Calculated properties

lonsdaleite (C); vdW-DF2; volume: 5.9 Å³ per atom [lab value: volume = 5.56 Å³/atom (diffraction)]